[r²SCAN-L] SnHgMg2S3Te [Imm2]: D(E) averaged from about 0.4 eV below to about 0.4 eV above EF = 0.142 states/eV per atom
[r²SCAN] cubic hafnium(IV) nitride: lattice parameter a = 6.708 Å [experiment: a = 6.701 Å (powder X-ray diffraction)]